Computed values

Li2CuClBr2 (P3m1) by DFT-PBE -> theoretical density 3.781 g/cm3, a 3.864 Å, lattice constant c 9.261 Å, avg. NN distance at the Li site (6 neighbors) 2.744 Å
PtCu6 (R-3m) by DFT-r2SCAN -> average volume per atom 12.3 Å3/atom
Cd6S5Se (Cm) by DFT-PBEsol -> m_h* (harmonic average over directions) 0.286 m_e
Pb3S2Se (P-3m1) by PET-OMat-S (machine-learned potential) -> lowest zone-centre optic mode frequency (negative when imaginary) 22.24 cm^-1
ScZrTaV (Pmm2), +2.25% biaxial strain in the (001) plane by DFT-PBE -> average volume per atom 19.6 Å3/atom
GeSi3 (P3m1), -1% isotropic strain within the (10-10) plane by DFT-HSE06 -> theoretical band gap E_g 0.83 eV
Be2ZnCdO4 (Pm) by HSE06@PBE -> theoretical minimum vertical band gap 3.067 eV
ZrTaPtZn (P4mm) by rev-vdW-DF2 (remark: doubtful: it includes the strain energy of another functional's geometry) -> formation energy -0.34 eV per atom
EuZn2Ge2 (I4/mmm), on the lattice of EuNi2Ge2 by DFT-PBE -> maximum local spin moment 6.538 μ_B
Mo3TiN4 (R-3m) by DFT-PBEsol -> D(E) averaged from about 0.2 eV below to about 0.2 eV above E_F 0.550 states/eV per atom
SbPt7 (Fm-3m) by DFT-PBEsol -> theoretical density 19.75 g/cm3, average nearest-neighbor distance 2.806 Å, a 7.938 Å, avg. NN distance at the Sb site (12 neighbors) 2.806 Å
lead monoselenide (Cmcm) by GFN1-xTB (tight binding) (remark: doubtful: it relaxed to a cell whose proportions differ from the given one's by over 8%) -> average volume per atom 25.9 Å3/atom [lab value: PbSe (Fm-3m): volume 28.67 Å³/atom (298 K, diffraction)]
MgCdPI (P3m1), +0.5% isotropic strain within the (0001) plane by r2SCAN+D3(BJ) -> average volume per atom 30.9 Å3/atom
hcp columbium (P6_3/mmc) by DFT-PBE -> theoretical density 8.314 g/cm3, average nearest-neighbor distance 2.862 Å, a 2.862 Å, lattice constant c 5.231 Å, smallest separation between any niobium atom and another atom 2.862 Å [lab value: Nb (bcc, Im-3m): density 8.58 g/cm³ (293 K, X-ray diffraction)]
diiron trioxide (R-3c) by DFT-r2SCAN -> D(E) averaged from about 0.2 eV below to about 0.2 eV above E_F 0.913 states/eV per atom, spin polarization around the Fermi energy -33.57 %, maximum local spin moment 3.038 μ_B [lab value: Fe2O3 (α, R-3c): ordered moment 4.9 μB (for Fe)]
FePtNi2 (Pmma), [100] axis strained uniaxially by -2.4% by EAM (force field) -> average volume per atom 11.6 Å3/atom